diopside (CaMgSi2O6) (C2/c): theory against experiment

Volume
- measured: 10.98 Å³/atom (diffraction)
- measured: 10.96 Å³/atom (297 K, diffraction)
- calculated, LDA: 10.59 Å³/atom
- calculated, HSEsol: 10.79 Å³/atom
- calculated, HSE06: 11.07 Å³/atom
- calculated, rigid-ion Morse (force field): 11.27 Å³/atom
- calculated, PBE+D3: 11.06 Å³/atom
- calculated, r2SCAN, at 300 K with vibrations: 11.13 Å³/atom
- calculated, SevenNet-0 (machine-learned potential): 11.41 Å³/atom
- calculated, r²SCAN: 10.99 Å³/atom
- calculated, optB88-vdW: 11.12 Å³/atom
- calculated, B3LYP: 11.31 Å³/atom
- calculated, MACE-MPA-0+D3(BJ) (machine-learned potential): 11.09 Å³/atom
- calculated, PBE: 11.41 Å³/atom
- calculated, BLYP: 11.69 Å³/atom
- calculated, PBE0: 11.06 Å³/atom

Density
- measured: 3.29 g/cm³ (diopside, specific gravity)
- measured: 3.277 g/cm³ (diopside, single crystal, 298 K, X-ray density)
- calculated, PBE: 3.15 g/cm³
- calculated, LDA: 3.38 g/cm³
- calculated, r2SCAN+rVV10: 3.31 g/cm³
- calculated, HSE06: 3.25 g/cm³
- calculated, r2SCAN+U: 3.27 g/cm³
- calculated, r²SCAN: 3.27 g/cm³
- calculated, HSEsol: 3.33 g/cm³

Lattice thermal conductivity at 300 K
- measured: 6.65 W/(m K) (thermal conductivity, 300 K)
- measured: 4.27 W/(m K) (thermal conductivity, diopside, polycrystal, 293 K, natural aggregate, density 3.24 g/cm3)
- measured: 5.02 W/(m K) (thermal conductivity, diopside, polycrystal, 298 K)
- measured: 4.95 W/(m K) (thermal conductivity, diopside, 298 K)
- calculated, r²SCAN: 7.7 W/(m K)
- calculated, Boltzmann equation in r2SCAN: 7.74 W/(m K)
- calculated, Slack's formula on r2SCAN's elastic constants: 11.6 W/(m K)